DFT results

Within TASK, Pt_Zr (3-fold site) in hexagonal zirconium monoxide (x_Pt = 11.1%) is found to have a density of states within about 0.4 eV of the Fermi level of 0.142 states/eV per atom.
Within r2SCAN+SOC, Sb_Ge (site 1 of 4) in trigonal C3Ge4Si5 (P3m1) (1 of 12 replaced) (remark: doubtful: it includes the strain energy of another functional's geometry) is found to have a substitution energy of 0.76 eV.
Within DFT-PBEsol, monoclinic AsRhTe (P21/c) is found to have an elastic Debye temperature of 347.2 K.
Within DFT-PBEsol, the (100) surface of monoclinic intermetallic Mg3La2Co2 (C2/m) (9.9 Å thick film) is found to have a work function of 2.89 eV.
orthorhombic AgAs2CuGa4Te4 (C222) was studied in rVV10, where its volume equals 28.4 Å³ per atom.
Within DFT (r2SCAN), V_Ge^{0} in monoclinic GeS2Sc4 (P21/m) (28-atom cell, chemical potentials of the pure elements) is found to have a formation energy of 2.99 eV.
Within rVV10, a nanosheet of orthorhombic tantalum tungsten selenide TaWSe4 (Pmma) (layer number N = 1) is found to have a work function of 5.42 eV.
Within DFT (r2SCAN), the (100) surface of tetragonal intermetallic Ni4Cu3Al (I4/mmm) (3.6 Å thick film) is found to have a mean distance to the nearest neighbour of 2.400 Å, a distance between the film's outermost nuclei of 2.134 Å and a shortest distance between two atoms of 2.396 Å.
RhPt2In4 (C2/m) was studied in r2SCAN+rVV10, where its density of states within about 0.4 eV of the Fermi level equals 0.455 states/eV per atom.
Within SCAN+rVV10, trigonal yttrium fluoride (YF3) (P-3c1) (remark: doubtful: it includes the strain energy of another functional's geometry) is found to have a formation energy of -4.55 eV per atom. Experimentally, YF3 (Pnma) has a formation enthalpy of -1718 kJ/mol (298.15 K, calorimetry).
Within hybrid DFT (HSE06), Pd5Ag2Au (Cmmm) is found to have a formation energy of -0.09 eV per atom.
Sn_i^{0} in monoclinic S2SnTe2Zr (Cm) (24-atom simulation cell) was studied in DFT (r2SCAN), where its largest shift of a host atom equals 0.535 Å.
Within DFT (LDA), monoclinic ordered Cs0.4Li0.6I (C2/m) (remark: doubtful: it includes the strain energy of another functional's geometry) is found to have a formation energy of -1.76 eV per atom.
Ru substituting for In in wurtzite InAs (P63mc) (12.5% Ru) was studied in DFT (r2SCAN), where its lattice constant a equals 4.270 Å, its lattice constant c equals 6.978 Å, its mean distance from the doped site to its 4 nearest neighbours equals 2.390 Å and its change in volume per atom equals -3.345 %.
Ag2ZnIn (I4/mmm) was studied in DFT-PBEsol, where its density of states within about 0.4 eV of the Fermi level equals 0.282 states/eV per atom.
Within DFT-PBEsol, Ta_Hf^{0} (site 1 of 3) in orthorhombic intermetallic Hf5TaRu6 (Immm) (24-atom simulation cell) is found to have a density of states within about 0.4 eV of the Fermi level of 0.606 states/eV per atom.
monoclinic intermetallic Hf2ZrScAl6 (C2) was studied in vdW-DF3-opt2 (remark: doubtful: it includes the strain energy of another functional's geometry), where its energy of mixing from HfZrAl3 and HfScAl3 in the C2 structure equals 5.876 meV/atom.
Within HSE12s, Ni substituting for Co (6-fold site) in LaCo4B (P6/mmm) (12.5% Ni) (remark: doubtful: the cell isn't fully relaxed) is found to have a density of states within about 0.4 eV of the Fermi level of 0.428 states/eV per atom, a spin polarisation near the Fermi level of -12.73 %, a net spin moment of the cell of 12.72 μB and a largest spin moment on one atom of 2.550 μB.
Within r2SCAN+rVV10, 1T-hafnium ditelluride is found to have a density of states within about 0.4 eV of the Fermi level of 0.198 states/eV per atom.
Within hybrid DFT (HSE06), the (110) surface of tetragonal intermetallic Ti3Ni2 (P4/mmm) (8.4 Å thick film) is found to have a calculated band gap of 0.00 eV.
The (100) surface of tetragonal calcium palladium nitride Ca4Pd2N (I4/mmm) (11.7 Å thick film) was studied in DFT-PBEsol (remark: doubtful: the k-mesh, or the interpolation on it, may be too coarse), where its density of states within about 0.2 eV of the Fermi level equals 0.436 states/eV per atom.
Within HSE06+D3(BJ), Se_Pt^{0} (site 2 of 2) in trigonal titanium platinum selenide TiPt4Se10 (P-3m1) (45-atom simulation cell) is found to have a density of states within about 0.4 eV of the Fermi level of 0.124 states/eV per atom.
Within DFT (LDA), P substituting for Se (site 2 of 3) in Zn5S2Se3 (Cm) (1 in 9) (remark: doubtful: it includes the strain energy of another functional's geometry) is found to have a substitution energy of 1.73 eV.
tetragonal intermetallic Ag4CuIn (P4/mmm) was studied in optPBE-vdW, where its density of states within about 0.2 eV of the Fermi level equals 0.287 states/eV per atom.